[PBEsol] (010) TaMo5 surface [Cmmm], 20.2 Å thick film (remark: doubtful: it includes the strain energy of another functional's geometry): surface energy = 3.17 J/m²
[revTPSS] HfZrO4, thin (001)-oriented layer, ~7 Å thick ({100} of the parent tetragonal lattice), outermost O replaced by Se (remark: doubtful): work function = 3.96 eV
[PBE+D3(BJ)] (100) Mg2Ge3O8 surface [C2/m], 4.9 Å thick film: theoretical smallest direct gap = 3.094 eV
[PBEsol] Pb4TeS3 [Pm-3m] (remark: doubtful: the cell and its end members may not have kept one structure): energy of mixing from PbS and PbTe in the Fm-3m structure = 76.90 meV/atom
[PBE] Nb3Sb [P4_2/mmc], with -1.6% equibiaxial strain applied parallel to (001) (remark: doubtful): density of states within about 0.4 eV of the Fermi level = 0.573 states/eV per atom
[HSE06] (001) Th2CeO6 surface [Immm], 17.5 Å thick film: theoretical smallest direct gap = 3.279 eV
[PBE] Na2AgCuO4 [Pm], neutral Ag vacancy defect, 32-atom supercell, +0.5% in-plane biaxial strain, (100)-oriented in the ordered crystal's frame: mean outward shift of the defect site's first shell of neighbours = 0.044 Å, largest shift of a host atom = 0.319 Å
[PET-MAD-S 1.6 (machine-learned potential)] Li3TlSe3 [Pm-3m]: energy of formation = -0.83 eV per atom
[SevenNet-0 (machine-learned potential)] Al2AsSb [P-4m2], neutral Sb-on-As antisite defect, 32-atom supercell, referenced to the pure elements: defect formation energy = 0.62 eV
[PBEsol] CrCo, thin (110)-oriented layer, thickness ≈ 9 Å, indexed as {100} in the underlying cubic cell, W substituted for the outermost Cr: work function = 4.71 eV
[PBE] PbZnSSe [P63mc], (10-10) surface, 3.4 Å film: ionization potential = 5.25 eV
[revPBE] HfMoN2 [P-6m2]: density of states within about 0.4 eV of the Fermi level = 0.547 states/eV per atom
[r²SCAN+rVV10] TaSnSe4 [P2/m], nanosheet, 1L: density of states within about 0.2 eV of the Fermi level = 0.400 states/eV per atom
[PBEsol] (010) Rb2Pd3Se4 surface [Fddd], 5.5 Å thick film: work function = 3.58 eV
[r2SCAN] (010) In2AlP2As surface [Cm], 6.2 Å thick film: ionization potential = 5.50 eV
[r²SCAN+D3(BJ)] TiMoS4 [P-6m2]: lattice constant a = 3.244 Å, lattice constant c = 12.16 Å
[r²SCAN+rVV10] W4S3Te5 [Pm]: density of states within about 0.4 eV of the Fermi level = 0.232 states/eV per atom
[PET-OMat-S (machine-learned potential)] HfNb3N4 [Imm2] (remark: without LO-TO splitting): top optical phonon = 642 cm⁻¹
[LDA] (11-20) Cd3S2Se surface [P3m1], 4.3 Å thick film: ionization potential = 6.15 eV
[PBE] YGa2AlN4 [P2/m]: mean electron mass = 0.15 electron masses
[PBEsol] TaSi3C4 [P3m1]: density of states within about 0.4 eV of the Fermi level = 0.289 states/eV per atom
[PBE] Ni4SiGe3 [Pm], neutral Ni vacancy defect (site 4 of 4), 32-atom supercell, referenced to the pure elements (remark: doubtful: it includes the strain energy of another functional's geometry): defect formation energy = 1.01 eV
[SevenNet-0+D3(BJ) (machine-learned potential)] InGaAl4P4As2 [C2], neutral Al-on-Ga antisite defect, 48-atom supercell, referenced to the pure elements: defect formation energy = -0.30 eV
[PBEsol] (0001) hexagonal close-packed Ag surface, 11.8 Å thick film: work function = 4.63 eV [experiment: Ag (phase not stated): work function 4.26 eV (polycrystal, not well substantiated, photoelectric)]
[PBEsol] In2Ga2AlP5 [R3m]: mean electron mass = 0.10 electron masses
[PBEsol] HfSnO4 [Cmmm], neutral Sn vacancy defect, 24-atom host supercell: net spin moment of the cell = 3.986 μB, largest spin moment on one atom = 0.611 μB
[LDA] alpha-GeSe [Pnma], nanosheet, 3 ML: electron affinity = 3.86 eV [experiment: GeSe (Pnma): electron affinity 4.27 eV (ionisation energy less the band gap)]
[vdW-DF-C09] InAl3As4 [Amm2]: mean electron mass = 0.11 electron masses
[PBE] Ga5AsSb4 [I-4m2] (remark: doubtful): shear modulus (Hill average) = 29.00 GPa, Young's modulus (Hill average) = 72.30 GPa, elastic constant C11 = 89.78 GPa, elastic constant C12 = 19.26 GPa, elastic constant C13 = 33.40 GPa, elastic constant C33 = 76.04 GPa
[LDA] PbSb2Te4 [R-3m], Cl replacing Te (3-fold site), on 1 of 16 sublattice sites: substitution energy = -0.38 eV
[RPBE] TiVSi2 [Immm] (remark: doubtful: it includes the strain energy of another functional's geometry): energy of formation = -0.37 eV per atom
[PBE] In2AsSb [R3m], Se replacing As (site 1 of 2), 25% Se doping: lattice constant a = 4.582 Å, lattice constant c = 44.46 Å, mean distance from the doped site to its 4 nearest neighbours = 2.794 Å, change in volume per atom = 2.236 %